rhombohedral perovskite lanthanum aluminum oxide, at 8 GPa by SCAN -> atomic volume 10.5 Å³/atom; vs experimental value: LaAlO3 (R-3c) at ambient pressure: volume = 11.05 Å³/atom (diffraction)
InP (indium monophosphide) by PW91 -> atomic volume 26.3 Å³/atom; vs experimental value: volume = 25.27 Å³/atom (diffraction)